At the GGA-PBEsol level, In1 Nb1 O4 in C2/m, #12 shows a density of 5.280 g/cm³, a mean distance to the nearest neighbour of 1.940 Å, a lattice constant a of 13.29 Å, a lattice constant b of 3.877 Å, a lattice constant c of 6.949 Å and a β of the conventional cell of 107.3 °.
According to GGA-PBE, Al1 O3 V1 in R3c, #161 (spins alternating (0001) planes) has a density of 4.390 g/cm³ and a mean distance to the nearest neighbour of 1.901 Å.
According to GGA-PBE, Fe4 La1 Si4 Ti1 in C2/m, #12 has a density of 5.939 g/cm³, a mean distance to the nearest neighbour of 2.376 Å, a lattice constant a of 10.22 Å, a lattice constant b of 3.932 Å, a lattice constant c of 7.830 Å and a β of the conventional cell of 111.8 °.
According to GGA-PBEsol, Ge1 O8 Si2 Sn1 in Cmm2, #35 has a density of 5.607 g/cm³, a mean distance to the nearest neighbour of 1.819 Å, a lattice constant a of 6.139 Å, a lattice constant b of 6.275 Å, a lattice constant c of 5.773 Å and a mean distance from the Si site to its 6 nearest neighbours of 1.814 Å.
At the GGA-PBE level, TiSi4C4Sn in P3m1 shows a density of 4.061 g/cm³, a mean distance to the nearest neighbour of 1.987 Å, a lattice constant a of 3.175 Å, a lattice constant c of 15.32 Å and a mean distance from the Ti site to its 4 nearest neighbours of 2.662 Å.
According to GGA-PBEsol, B3 Cr2 W1 in C2/m, #12 has a density of 9.903 g/cm³, a mean distance to the nearest neighbour of 1.978 Å, a lattice constant a of 8.034 Å, a lattice constant b of 3.010 Å, a lattice constant c of 8.883 Å and a β of the conventional cell of 90.45 °.
According to GGA-PBEsol, TiMoRuCo in Pmmm has a density of 9.357 g/cm³, a mean distance to the nearest neighbour of 2.625 Å, a lattice constant a of 3.459 Å, a lattice constant b of 3.948 Å, a lattice constant c of 3.948 Å and a mean distance from the Ti site to its 12 nearest neighbours of 2.680 Å.
According to GGA-PBEsol, rock-salt PbSe in Fm-3m has a density of 8.365 g/cm³, a mean distance to the nearest neighbour of 3.051 Å, a lattice constant a of 6.102 Å and a mean distance from the Pb site to its 6 nearest neighbours of 3.051 Å. In experiments on it, the density is 8.26 g/cm³ (rock salt) and a = 6.128 Å (powder diffraction file).
According to GGA-PBEsol, O6 Sn1 Sr2 Ti1 in P4/mmm, #123 has a density of 5.752 g/cm³, a mean distance to the nearest neighbour of 2.123 Å, a lattice constant a of 3.989 Å, a lattice constant c of 7.943 Å and a mean distance from the Ti site to its 6 nearest neighbours of 1.968 Å.
According to GGA-PBEsol, ThCr2Si2-type LaCo2P2 has a density of 6.882 g/cm³, a mean distance to the nearest neighbour of 2.371 Å, a lattice constant a of 3.726 Å, a lattice constant c of 11.08 Å and a mean distance from the La site to its 22 nearest neighbours of 3.372 Å. In experiments on it, a = 3.815, c = 11.04 Å.
According to r²SCAN, Ge1 S1 in P6_3/mmc, #194 has a density of 4.307 g/cm³, a mean distance to the nearest neighbour of 2.729 Å, a lattice constant a of 3.725 Å, a lattice constant c of 6.716 Å and a shortest distance from Ge to another atom of 2.729 Å. Experimentally, Ge1 S1 (amorphous) has a density of 3.31 g/cm³ (freshly precipitated powder).
According to GGA-PBEsol, Co1 Mn1 P1 in P-62m, #189 (started as Amm2) has a density of 7.391 g/cm³, a mean distance to the nearest neighbour of 2.245 Å, a lattice constant a of 5.768 Å, a lattice constant c of 3.389 Å and a shortest distance from Co to another atom of 2.183 Å.
At the GGA-PBEsol level, Ce2 Hf1 O6 in Immm, #71 shows a density of 8.371 g/cm³, a mean distance to the nearest neighbour of 2.225 Å, a lattice constant a of 3.745 Å, a lattice constant b of 5.276 Å, a lattice constant c of 11.14 Å and a shortest distance from Hf to another atom of 2.185 Å.
At the GGA-PBE level, C3 Ge1 Pb4 in P-43m, #215 shows a density of 8.644 g/cm³, a mean distance to the nearest neighbour of 2.421 Å, a lattice constant a of 5.647 Å and a mean distance from the Pb site to its 4 nearest neighbours of 2.450 Å.
At the GGA-PBE level, Nd1 O6 Sr1 Ta1 Zn1 in F-43m, #216 (remark: not the ground state) shows a density of 7.328 g/cm³, a mean distance to the nearest neighbour of 2.156 Å, a lattice constant a of 8.044 Å and a mean distance from the Nd site to its 12 nearest neighbours of 2.844 Å.
According to GGA-PBEsol, B1 Nb1 Si2 in R3m, #160 has a density of 4.872 g/cm³, a mean distance to the nearest neighbour of 2.286 Å, a lattice constant a of 3.120 Å, a lattice constant c of 19.39 Å and a mean distance from the Si site to its first shell of neighbours of 2.756 Å.
At the GGA-PBE level, ThCr2Si2-type LaCo2Si2 in I4/mmm, #139 shows a density of 6.440 g/cm³, a mean distance to the nearest neighbour of 2.463 Å, a lattice constant a of 3.970 Å, a lattice constant c of 10.24 Å and a mean distance from the Co site to its 4 nearest neighbours of 2.293 Å. Experimentally, LaCo2Si2 (I4/mmm) has a = 4.018, c = 10.08 Å (diffraction).
At the GGA-PBEsol level, Cd1 Mg1 O4 Zn2 in Amm2, #38 shows a density of 5.111 g/cm³ and a mean distance to the nearest neighbour of 1.989 Å.
At the GGA-PBE level, Cu1 O2 Zn1 in Pmc2_1, #26 shows a density of 5.491 g/cm³, a mean distance to the nearest neighbour of 1.987 Å, a lattice constant a of 3.236 Å, a lattice constant b of 5.681 Å, a lattice constant c of 5.293 Å and a mean distance from the O site to its 4 nearest neighbours of 1.992 Å.
At the GGA-PBEsol level, Al1 As1 B1 Sb1 in Pmm2, #25 shows a density of 4.723 g/cm³, a mean distance to the nearest neighbour of 2.286 Å, a lattice constant a of 3.782 Å, a lattice constant b of 3.846 Å, a lattice constant c of 5.668 Å and a mean distance from the B site to its 4 nearest neighbours of 2.254 Å.
According to GGA-PBE, γ-TiAl has a density of 3.835 g/cm³, a mean distance to the nearest neighbour of 2.824 Å, a lattice constant a of 2.824 Å, a lattice constant c of 4.063 Å and a shortest distance from Al to another atom of 2.824 Å. Experiment gives TiAl (tetragonal P4/mmm) a = 2.831, c = 4.067 Å (phase in multiphase Ta-doped Ti-Al alloy, XRD Rietveld refinement). Experiment gives TiAl (γ, P4/mmm) a density of 3.83 g/cm³.
According to GGA-PBE, α-Ti in P6_3/mmc, #194 has a density of 4.584 g/cm³, a mean distance to the nearest neighbour of 2.875 Å, a lattice constant a of 2.937 Å, a lattice constant c of 4.643 Å and a mean distance from the Ti site to its 12 nearest neighbours of 2.906 Å. In the lab, it shows a density of 4.5 g/cm³ (wire) and a = 2.95, c = 4.683 Å (α, hcp).
At the GGA-PBEsol level, Hf1 P1 Pd1 Si1 in P4/nmm, #129 shows a density of 9.234 g/cm³, a mean distance to the nearest neighbour of 2.583 Å, a lattice constant a of 3.671 Å, a lattice constant c of 9.181 Å and a mean distance from the Pd site to its 8 nearest neighbours of 2.555 Å.
According to GGA-PBE, Ca2 Fe1 La1 O6 in R-3, #148 has a density of 4.556 g/cm³, a mean distance to the nearest neighbour of 2.035 Å, a lattice constant a of 5.869 Å, a lattice constant c of 13.59 Å and a mean distance from the Ca site to its 6 nearest neighbours of 2.422 Å.
At the GGA-PBE level, Ge1 Ni4 O8 Si1 in F-43m, #216 (-4.5% biaxial strain in the (001) plane) shows a density of 5.815 g/cm³, a mean distance to the nearest neighbour of 1.796 Å, a shortest distance from O to its first shell of neighbours of 1.658 Å, a longest distance from O to its first shell of neighbours of 1.783 Å and a strain normal to the (001) plane of 4.393 %.
According to GGA-PBE, beta-SiC (+1.5% uniaxial strain along [110]) has a density of 3.138 g/cm³, a mean distance to the nearest neighbour of 1.897 Å, a shortest distance from C to its first shell of neighbours of 1.897 Å, a longest distance from C to its first shell of neighbours of 1.909 Å and a mean transverse strain of -0.220 %. Measurements on unstrained SiC (β, zincblende, F-43m) find a density of 3.217 g/cm³ (x-ray).
According to r²SCAN, YSc2In2N5 in Cmcm has a density of 6.272 g/cm³, a mean distance to the nearest neighbour of 2.284 Å, a lattice constant a of 4.667 Å, a lattice constant b of 23.24 Å and a lattice constant c of 4.672 Å.
At the GGA-PBE level, C1 Si1 Zr2 in R-3m, #166 shows a density of 5.697 g/cm³, a mean distance to the nearest neighbour of 2.447 Å, a lattice constant a of 3.344 Å, a lattice constant c of 20.09 Å and a mean distance from the Zr site to its 3 nearest neighbours of 2.321 Å.
According to GGA-PBEsol, Co4N in P-43m has a density of 8.308 g/cm³, a mean distance to the nearest neighbour of 1.740 Å, a lattice constant a of 3.682 Å and a mean distance from the Co site to its first shell of neighbours of 1.740 Å.
According to GGA-PBEsol, Pb2 Se1 Te1 in R-3m, #166 has a density of 8.367 g/cm³, a mean distance to the nearest neighbour of 3.102 Å, a lattice constant a of 4.434 Å, a lattice constant c of 21.71 Å and a mean distance from the Pb site to its 6 nearest neighbours of 3.136 Å.
At the PBE+D3(BJ) level, Se5 Sn1 Te3 W3 in Pm, #6 shows a density of 8.615 g/cm³, a mean distance to the nearest neighbour of 2.608 Å, a lattice constant a of 6.270 Å, a lattice constant b of 3.450 Å, a lattice constant c of 12.90 Å and a β of the conventional cell of 90.02 °.
According to GGA-PBEsol, tetragonal HfO2 has a density of 10.67 g/cm³, a mean distance to the nearest neighbour of 2.075 Å, a lattice constant a of 3.570 Å, a lattice constant c of 5.141 Å and a shortest distance from Hf to another atom of 2.075 Å. In experiments on HfO2 (phase not stated), the density is 10 g/cm³.